{"compound": "monoclinic Hf2Zr2C3N", "space_group": "#12", "system": "Nb-on-Zr substitution, 25% Nb-doped, at a (10-10) biaxial strain of +0.8% (ordered structure's axes)", "method": "DFT (r2SCAN)", "N(E) within ~0.4 eV of EF [states/eV per atom]": 0.233}
{"compound": "In2PSb", "space_group": "P3m1", "system": "Te substituting for Sb, under +0.5% of biaxial strain in the (0001) plane, 1 in 9", "method": "DFT (r2SCAN)", "remark": "doubtful: it includes the strain energy of another functional's geometry", "substitutional energy [eV]": 0.02}
{"compound": "rutile vanadium(IV) oxide", "space_group": "#136", "lab value": "volume = 9.77 Å³/atom (diffraction)", "method": "DFT (PBEsol)", "volume [Å³/atom]": 9.6}
{"compound": "rhombohedral Ga4PbSi", "space_group": "#160", "system": "Sn-on-Ga substitution (site 3 of 4), dopant: Sn, 25%", "method": "DFT (PBEsol)", "a [angstrom]": 3.771, "c lattice constant [angstrom]": 32.34, "average bond length at the dopant site (7 nearest neighbors) [angstrom]": 3.139, "relative change in volume per atom [%]": 6.530}